formula & symmetry & case & theory & remark & result & expt. \\
\hline
ordered Ge$_{1.5}$Si$_{1.5}$N$_{4}$ & R$\bar{3}$m, rhombohedral & - & HSE06@PBE & - & calculated largest E$_{g}$ near the Fermi energy 2.966 eV; calculated ε(lowest unoccupied) − ε(highest occupied) 2.966 eV & - \\
rock-salt ScS(110) surface & - & 9.1 Å film & LDA & - & vacuum work function 3.34 eV & - \\
orthorhombic NiGe & Pnma & - & PBE & - & mean atomic volume 13.7 A^3/atom & volume 13.40 Å³/atom (diffraction) \\
SnSTe & P3m1 & sheet, 2 layers & r2SCAN+D3(BJ) & - & density of states within about 0.2 eV of the Fermi energy 0.273 states/eV per atom & - \\
ordered Ta$_{0.5}$Nb$_{0.5}$MoAs$_{4}$ & P1, triclinic & - & PET-OMAD-S (machine-learned potential) & - & bulk modulus K 136 GPa & - \\
ordered ZrSi$_{0.5}$Ge$_{0.5}$(100) surface & Pmn2$_{1}$, orthorhombic & 5.7 Å film & PBE & - & vacuum work function 3.71 eV & - \\
wurtzite MgSe & P63mc & - & PBEsol & - & static dielectric constant 7.3 & - \\
P-AuBr & - & two-dimensional (2D) nanosheet, 1 layer & HSE06@PBE & - & valence band maximum below the vacuum level 5.85 eV & - \\
NaAlSSe(11$\bar{2}$0) surface & R3m, rhombohedral & 9.0 Å film & LDA & - & mean nearest-neighbour (NN) spacing 2.433 Å; film thickness measured between the outermost atomic centers 7.753 Å; shortest interatomic contact 2.246 Å & - \\
SnMoO$_{5}$ & Pmc2$_{1}$, orthorhombic & - & PBEsol & - & harmonic average of the effective mass of holes over crystal directions 3.934 m_0; Hill shear modulus 11.70 GPa; isotropic Young's modulus in the Voigt–Reuss–Hill (VRH) scheme 29.26 GPa; maximum zone-centre phonon frequency ω$_{max}$ of the modelled cell 1003 cm⁻¹; Poisson's ratio from the Hill-averaged bulk and shear moduli 0.250; polycrystalline longitudinal elastic wave velocity v$_{l}$ 2.853 km/s & - \\
SnPtS$_{4}$ & P2/m, monoclinic & two-dimensional (2D) nanosheet, 2 layers & r2SCAN+rVV10 & - & valence band maximum below the vacuum level 6.38 eV & - \\
tetragonal PbTiO3 & P4mm & Sb substituting for Pb, 25% Sb & PBE & - & total magnetic moment per cell 1.001 Bohr magnetons; maximum site-projected spin moment 0.240 Bohr magnetons & - \\
ordered In$_{0.5}$Ga$_{0.5}$S & P6$_{3}$mc, hexagonal & two-dimensional (2D) nanosheet, 2 layers & LDA & doubtful & conduction band minimum below the vacuum level 5.28 eV & - \\
ordered MgSe$_{0.4}$Te$_{0.6}$ & C2/m, monoclinic & In incorporated on the Mg sublattice (InMg) (site 3 of 3), 1 in 15 & r2SCAN & - & substitutional energy 1.87 eV & - \\
Co$_{2}$Cu(001) surface & P2/m, monoclinic & 12.3 Å film & PBE & - & net spin moment 1.14 μB/atom & - \\
ordered Li$_{2}$La$_{2}$Si$_{2.5}$Ge$_{0.5}$ & Cm, monoclinic & - & PBEsol & - & mean atomic volume 20.4 A^3/atom & - \\